DFT results

SevenNet-0 (machine-learned potential) gives orthorhombic HfZr2SiO8 (C222, no. 21) (remark: without LO-TO splitting) a highest zone-center phonon frequency of 830 cm⁻¹.
MACE-MPA-0 (machine-learned potential) predicts that orthorhombic Mg3GeO4 (Cmmm, no. 65) (remark: without LO-TO splitting) has a highest zone-center phonon frequency of 520 cm⁻¹.
MACE-MPA-0 (machine-learned potential) predicts that monoclinic Nb4VCr2N7 (C2/m, no. 12) (remark: without LO-TO splitting) has a highest zone-center phonon frequency of 513 cm⁻¹.
PET-MAD-S 1.6 (machine-learned potential) gives In6GaTe6Se (R3m) (remark: without LO-TO splitting) a highest zone-center phonon frequency of 128 cm⁻¹.
PET-OMat-S (machine-learned potential) predicts that B4Ge (R-3m) (remark: without LO-TO splitting) has a highest zone-center phonon frequency of 884 cm⁻¹.
MACE-MPA-0 (machine-learned potential) predicts that rhombohedral Sc3AlN4 (R-3m, no. 166) (remark: without LO-TO splitting) has a highest zone-center phonon frequency of 684 cm⁻¹.
GGA-PBE gives Heusler LuCu2In (remark: without LO-TO splitting) a highest zone-center phonon frequency of 153 cm⁻¹.
PET-OMat-S (machine-learned potential) predicts that Co3Ag3In2Bi2 (Pmm2) (remark: without LO-TO splitting) has a highest zone-center phonon frequency of 251 cm⁻¹.
PET-OMAD-S+D3(BJ) (machine-learned potential) predicts that monoclinic In5GaP2As4 (Cm, no. 8) (remark: without LO-TO splitting) has a highest zone-center phonon frequency of 335 cm⁻¹.
SevenNet-0 (machine-learned potential) gives monoclinic Fe2CoPtB2 (Cm, no. 8) (remark: without LO-TO splitting) a highest zone-center phonon frequency of 615 cm⁻¹.
MACE-MPA-0 (machine-learned potential) predicts that rhombohedral BiRuFe2O6 (R3, no. 146) (remark: without LO-TO splitting) has a highest zone-center phonon frequency of 529 cm⁻¹.
r²SCAN+rVV10 gives hexagonal ScPbPBr2 (P-6m2, no. 187) (at 3 GPa) (remark: without LO-TO splitting) a highest zone-center phonon frequency of 433 cm⁻¹.
LDA gives Al4As3Sb (Cm) (remark: without LO-TO splitting) a highest zone-center phonon frequency of 368 cm⁻¹.
GFN1-xTB (tight binding) gives wurtzite GaN (P63mc) (remark: without LO-TO splitting) a highest zone-center phonon frequency of 461 cm⁻¹. In the lab, it shows a highest zone-centre phonon of 692 cm⁻¹ (300 K, inelastic x-ray scattering).
GGA-PBE gives tetragonal ScPS4 (I-4, no. 82) (remark: without LO-TO splitting) a highest zone-center phonon frequency of 517 cm⁻¹.
PBE+D3(BJ) predicts that monoclinic Sn2S3Se (Cm, no. 8) (+1.5% biaxial strain in the (100) plane) (remark: without LO-TO splitting) has a highest zone-center phonon frequency of 308 cm⁻¹.